tetragonal Cd₂ZnS₂Te (#119)
functional: HSE06
V/N: 26.4 Å3/atom

orthorhombic intermetallic Ti₅Cr (#65)
functional: PET-OMat-S (machine-learned potential)
formation energy: 0.03 eV/atom

monoclinic CdZn₃S₂Se₂ (#6)
functional: MGGAC
harmonic average of the effective mass of holes over crystal directions: 0.458 m0

CuZn2Ga (P63/mmc)
functional: SOGGA
formation energy: -0.03 eV/atom

tetragonal Ti₆Si₂C (#123)
functional: r2SCAN
calculated VBM–CBM gap: 0.00 eV

orthorhombic intermetallic BaYPd₂Al₄ (#38)
functional: PET-OMAD-S (machine-learned potential)
incompressibility: 69 GPa

tetragonal LiCuSc₂Se₄ (lithium copper scandium selenide) (#121)
functional: SevenNet-0 (machine-learned potential)
V/N: 26.0 Å3/atom

trigonal intermetallic PtPd₂ (#164), biaxially strained by +1% in the (0001) plane
functional: SevenNet-0 (machine-learned potential)
strain energy: 3.087 meV/atom
mean biaxial stress (tension positive): 3.070 GPa

cubic Sr₂ScSbO₆ (#225)
functional: PBEsol
incompressibility: 156 GPa

rhombohedral MgSnBr₆ (magnesium tin bromide) (#148), biaxially strained by -3% in the (0001) plane
functional: HISS+SOC
calculated minimum direct band gap: 2.749 eV
strain energy: 6.945 meV/atom
mean biaxial stress (tension positive): -1.440 GPa

tetragonal Ag₂InGaS₄ (silver indium gallium sulfide) (#121)
functional: PBEsol
wavenumber of the lowest-lying optical phonon at the Brillouin zone centre (negative if imaginary): 43.30 1/cm
directionally averaged lattice thermal conductivity κL at room temperature: 1.538 W m-1 K-1
lattice contribution to the thermal conductivity normal to the c axis at room temperature: 1.685 W m-1 K-1
κl,avg (300 K, no isotope scattering): 1.543 W m-1 K-1

monoclinic NaScSTe (#9)
functional: r2SCAN+SOC
conduction-band effective mass: 0.75 m0

orthorhombic RbSc₂Br₇ (rubidium scandium bromide) (#65)
functional: r2SCAN
remark: without LO-TO splitting
top zone-centre optical mode: 208 1/cm

orthorhombic CuInSTe (#24)
functional: PET-OMAD-S (machine-learned potential)
incompressibility: 58 GPa

wurtzite CdSe (P63mc), +1% biaxial strain in the (10-10) plane, other dimensions held
functional: PBEsol+D3(BJ)
calculated VBM–CBM gap: 0.49 eV
lab value: unstrained CdSe (P63mc): band gap = 1.74 eV (300 K)

LaCu2GeSi (I4mm)
functional: HSE06
mean density of states in a window of roughly ±0.2 eV centred on EF: 0.241 states/eV per atom

rhombohedral In₄C₃ (indium carbide) (#166)
functional: MACE-MPA-0 (machine-learned potential)
elastic constant C44: 19.43 GPa
Poisson's ratio νH in the Hill approximation: 0.343
isotropic aggregate VP: 3.595 km s⁻¹
shear sound speed (polycrystalline): 1.758 km s⁻¹
Debye temperature ΘD from the average sound velocity: 227.2 K

PdPtSi2 (Pmc21)
functional: PBEsol
wavenumber of the lowest-lying optical phonon at the Brillouin zone centre (negative if imaginary): 54.39 1/cm
electron-phonon coupling parameter: 0.375
electron MFP at room temperature: 8.547 nm

Pb5SnS2Te4 (Pm), -2.4% biaxial strain in the (100) plane
functional: PET-OMAD-S (machine-learned potential)
V/N: 29.7 Å3/atom

tetragonal intermetallic HfCo₃Zn₂ (#123)
functional: PET-OMat-S (machine-learned potential)
incompressibility: 149 GPa

ZrWS4 (Cm)
functional: rVV10
incompressibility: 49 GPa

tetragonal Ba₂Ca₂As₂O (#139)
functional: SOGGA
wavenumber of the lowest-lying optical phonon at the Brillouin zone centre (negative if imaginary): 66.96 1/cm

HFeO2 (P1)
functional: r2SCAN+rVV10
V/N: 9.1 Å3/atom
lab value: HFeO2 (Cmc21): volume = 9.32 Å³/atom (diffraction)

rhombohedral ordered InAs₀.₄Sb₀.₆ (#160), biaxially strained by -0.75% in the (11-20) plane
functional: HSE06
calculated VBM–CBM gap: 0.00 eV
lab value: unstrained InAs0.4Sb0.6 (alloy, F-43m): optical gap = 0.1 eV (298 K, approximate composition of gap minimum; may be raised by Moss-Burstein shift, optical absorption)